Simulation summary

When tetragonal B3Cr5 (I4/mcm, no. 140) is calculated with LAK, the volume is 9.9 Å³/atom. In the lab, it shows a volume of 9.18 Å³/atom (diffraction).
We ran r2SCANh on rocksalt CaSe (Fm-3m, no. 225) and found that its static permittivity is 10.7. Experiment gives it a static permittivity of 7.8.
When EuO (Fm-3m) is calculated with revPBE, the energy of formation is -2.61 eV/atom. Experimentally, it has a formation enthalpy of -592 kJ/mol (298 K).
When PbFeO(BO3) (Pnma) is calculated with r2SCAN+D4 (remark: in its own antiferromagnetic order), the net moment is 0.00 μB/atom.
When orthorhombic B2Ni3O6 (Pnnm, no. 58) is calculated with HSE06+D3 (remark: D3 may have made this false), the computed least direct gap is 5.03 eV.
When tetragonal Mn2O4Zn (I4_1/amd, no. 141) is calculated with r²SCAN (remark: the highest polar mode's), the TO phonon at Γ is 613 cm⁻¹.
We ran revPBE+D3 on hexagonal CInTi2 (P6_3/mmc, no. 194) (remark: the same as without the splitting, since it is a metal in revPBE+D3) and found that its highest phonon at Γ with LO-TO splitting is 662 cm⁻¹.
We ran HSE06, corrected for spin-orbit coupling on monoclinic B3Ba6S12Sb (P2_1/c, no. 14) and found that its computed least direct gap is 3.41 eV.
We ran vdW-DF-cx on hexagonal close-packed Re and found that its volume is 14.6 Å³/atom. As measured, it has a volume of 14.71 Å³/atom (diffraction).
When rock-salt VN (Fm-3m) is calculated with BLYP, the lattice constant a is 4.179 Å. When it is measured, a = 4.137 Å (fcc).
We ran r2SCAN0 on orthorhombic PRbSe6 (Pca2_1, no. 29) (structure from r2SCAN with the rVV10 vdW correction) and found that its computed least direct gap is 3.51 eV.
When AlSb (F-43m) (on the r2SCAN+rVV10 structure) is calculated with r2SCAN+rVV10 with independent particles and G0W0's gap, the electronic permittivity is 9.60. In experiments on it, the electronic permittivity is 10.24 (zincblende, from refractive index).
When URu2Si2 (I4/mmm) is calculated with HSEsol, the energy of formation is -1.02 eV/atom.
When calcite CCaO3 (R-3c, no. 167) is calculated with r2SCAN0, Reuss's bound, as under hydrostatic pressure, the bulk modulus is 82 GPa. As measured, it has a bulk modulus of 76.8 GPa (calcite, isotropic polycrystalline average).
We ran r2SCAN+rVV10 on orthorhombic AlBO4Pb (Pnma, no. 62) and found that its isotropic shear modulus is 55.8 GPa, its isotropic Young's modulus is 139 GPa, its isotropic Poisson's ratio is 0.251, its elastic constant C11 is 95.4 GPa, its elastic constant C12 is 40.4 GPa and its elastic constant C13 is 92.6 GPa.
When C15 GdPt2 is calculated with LAK, the volume is 19.6 Å³/atom. In the lab, it shows a volume of 18.54 Å³/atom (diffraction).